Simulation summary

Compound  Symmetry  Case  Method  Remark  Average volume per atom [Å^3/atom]  measured
triclinic C12H4F4At2O2  P-1  -  rVV10  -  13.9  -
Mg7MnO8  P4/mmm  +0.5% uniaxial strain along [110]  DFT (PBEsol)  -  9.6  -
trigonal selenium  -  +4.5% axial strain in the [11-20] direction  DFT-LDA  doubtful: it relaxed to a cell whose proportions differ from the given one's by over 8%  23.4  unstrained Se (P3121): volume 27.26 Å³/atom (diffraction)
SrAg3  Pnma  -  r2SCAN+SOC  -  23.5  -